crystal	space group	case	functional	bulk elastic modulus [GPa]	lab value
orthorhombic Au₂Cs₂HfSe₄	#21	on the lattice of Cs2Ag2HfSe4	PET-OMat-S (machine-learned potential)	18	-
rock-salt GaP	Fm-3m	-	PBEsol	99	GaP (F-43m): bulk modulus 88.7 GPa
tetragonal B₄CrMoNb₄	#83	-	r²SCAN	271	-
hexagonal MnMoNi₆	#187	-	MACE-MPA-0 (machine-learned potential)	206	-
trigonal Co₃InMn₂	#164	-	MACE-MPA-0 (machine-learned potential)	154	-
Ba3CaS4	P4/mmm	on the lattice of Ba3CaSe4	PET-OMat-S (machine-learned potential)	25	-
triclinic Au₂Ni₅Rh₄	#2	-	MACE-MPA-0 (machine-learned potential)	190	-
monoclinic FeMnNi₃Pt₃	#12	-	SevenNet-0 (machine-learned potential)	161	-
Li2SiSe3	Cmc21	-	PET-OMAD-S (machine-learned potential)	31	-
cubic AgTa₃	#223	-	r²SCAN	196	-
tetragonal FeNiPd₂	#123	-	MACE-MPA-0 (machine-learned potential)	172	-
rhombohedral AsMg₂Ni₃	#166	-	PET-OMat-S (machine-learned potential)	116	-
Mg2Pt9Ru	P4/mmm	-	PBEsol	237	-
orthorhombic Co₃NiPd₄	#25	-	PBEsol	211	-
rhombohedral Bi₂S₃	#167	-	MACE-MPA-0 (machine-learned potential)	37	Bi2S3 (Pnma): bulk modulus 36.6 GPa (pressure-volume equation of state)
monoclinic MgPbSe₂	#8	-	PET-OMat-S (machine-learned potential)	51	-